Simulation summary

wurtzite boron monophosphide by hybrid DFT (HSE06) -> calculated smallest direct gap 3.655 eV [observed: BP (F-43m): smallest direct gap 4.25 eV (film, photo- and electroreflectance)]
Ge1 S1 Se1 (P3m1), sheet, 2 layers by PBEsol0 (remark: doubtful: the step to a band edge, which was taken from another method's bands, may not hold here) -> calculated smallest direct gap 1.766 eV
(010) ordered Sn0.5Ge0.5Te surface (Cm), 8.5 Å film by DFT (LDA) -> calculated smallest direct gap 0.537 eV
(0001) ordered Si0.5Ge0.5 surface (R-3m), 6.5 Å film, hydrogen-capped by PBE0@PBE -> calculated smallest direct gap 2.669 eV
(11-20) N1 Na1 Sn1 surface (P63mc), 8.3 Å film by DFT (PBEsol) -> calculated smallest direct gap 0.608 eV
rock-salt PbTe (Fm-3m), (110) surface, 9.1 Å film by r²SCAN+rVV10 -> calculated smallest direct gap 1.150 eV [observed: bulk PbTe (rocksalt, Fm-3m): smallest direct gap 0.32 eV (300 K)]
Hf3S4Se2 (C2/m), sheet, 1 layer by PBE0@PBE -> calculated smallest direct gap 2.448 eV
Cd1 S1 Se1 Zn1 (P3m1) by hybrid DFT (HSE06) -> calculated smallest direct gap 1.627 eV [observed: Cd0.5Zn0.5S0.5Se0.5 (wurtzite, P63mc): band gap 2.45 eV (film, 300 K, optical transmission)]
2H-lead diiodide, sheet, 1 layer by DFT (LDA) -> calculated smallest direct gap 2.766 eV [observed: bulk PbI2 (P-3m1): band gap 2.32 eV (298 K, direct)]
SnPb2Mg3Se6 (C2/m), (010) surface, 12.4 Å film by PBE0@PBE -> calculated smallest direct gap 2.008 eV
(100) ordered In0.4Al0.6As surface (Imm2), 6.2 Å film by PBE0@PBE -> calculated smallest direct gap 1.768 eV
(010) N2 Sc1 Y1 surface (C2/m), 8.3 Å film by DFT (r2SCAN) -> calculated smallest direct gap 0.592 eV
ordered Cd0.5Zn0.5Se (R3m) by HSE06@PBE -> calculated smallest direct gap 1.597 eV [observed: Cd0.5Zn0.5Se (alloy, F-43m): band gap 2.1 eV (experimental value quoted from Adachi's 2009 compilation)]
(010) Al2 As3 In1 surface (Imm2), 18.7 Å film by PBEsol+D3(BJ) -> calculated smallest direct gap 1.063 eV
Ga2 Ge1 O7 Si1 (Cm) by PBE+D3(BJ) -> calculated smallest direct gap 2.500 eV
cassiterite (stannic oxide), (001) face, 4.9 Å film by optB86b-vdW -> calculated smallest direct gap 0.681 eV [observed: SnO2 (P42/mnm): band gap 3.6 eV (n-type)]
ordered Sn0.5Ge0.5Se2 (P2/m), sheet, 1 layer by rev-vdW-DF2 -> calculated smallest direct gap 0.351 eV
(10-10) wurtzite aluminium arsenide surface (P63mc), 10.4 Å film by AM05 -> calculated smallest direct gap 1.703 eV [observed: bulk AlAs (zincblende, F-43m): smallest direct gap 3.0 eV]
AlNbO4 (Pnc2), (010) surface, 4.6 Å film by HSEsol -> calculated smallest direct gap 5.546 eV
(11-20) ordered Sc0.5Ga0.5N surface (R-3m), 9.3 Å film by DFT (LDA) -> calculated smallest direct gap 1.181 eV
gray As (R-3m), sheet, 1 layer by hybrid DFT (HSE06) -> calculated smallest direct gap 2.858 eV [observed: bulk As (black arsenic, Cmce): band gap 0.3 eV (direct, bulk)]
(010) As2 Ga3 P1 surface (Imm2), 11.8 Å film by HSE06@PBE -> calculated smallest direct gap 1.997 eV
(0001) Rb1 Sn3 surface (P63/mmc), 5.4 Å film by DFT (PBEsol) -> calculated smallest direct gap 0.514 eV
Bi1 S3 Sb1 (R3m) by HSE06@PBE -> calculated smallest direct gap 0.814 eV